According to r2SCAN+rVV10, K₃OsN₃ (space group No. 15) has a cell volume per atom of 25.0 Å^3/atom. At the GGA-PBE level, Na3Mn4O8 (space group C2/m) shows a cell volume per atom of 11.1 Å^3/atom. According to GGA-PBE, BeSO4 (space group C2221) has a cell volume per atom of 12.1 Å^3/atom. In experiments on BeSO4 (I-4), the volume is 11.59 Å³/atom (diffraction). At the r2SCAN+U level, strontium hexafluorotitanate (SrTiF₆) (space group No. 225) shows a cell volume per atom of 19.7 Å^3/atom. At the r2SCAN+U+rVV10 level, Ni₂FeO₃F (space group No. 12) shows a cell volume per atom of 10.3 Å^3/atom. According to r²SCAN, Na₇CuF₉ (space group No. 160) has a cell volume per atom of 12.4 Å^3/atom. According to r2SCAN+D4, C10S4Cl4 (space group P-1) has a cell volume per atom of 17.4 Å^3/atom. According to GGA-PBE, HoVRu₄Ge₂ (space group No. 141) (no spin) has a cell volume per atom of 14.9 Å^3/atom. At the r²SCAN level, Na₃Pb₃Bi₂ (space group No. 98) (no spin) shows a cell volume per atom of 29.3 Å^3/atom. According to r²SCAN, MnO(SO₄)·H₂O (space group No. 12) has a cell volume per atom of 10.6 Å^3/atom. According to r²SCAN, CoIBr (space group No. 24) has a cell volume per atom of 33.5 Å^3/atom. At the r2SCAN+D4 level, CNSeCl (space group No. 62) shows a cell volume per atom of 22.2 Å^3/atom. At the r²SCAN level, Lu3Pt5Al6 (space group I4/mmm) shows a cell volume per atom of 17.6 Å^3/atom. At the r2SCAN+U level, CuMn2F6 (space group P1) shows a cell volume per atom of 12.7 Å^3/atom. According to r²SCAN, KYbPd₂H₆ (space group No. 225) has a cell volume per atom of 10.3 Å^3/atom. At the r2SCAN+rVV10 level, Rb₂ZrI₆ (space group No. 128) shows a cell volume per atom of 41.9 Å^3/atom.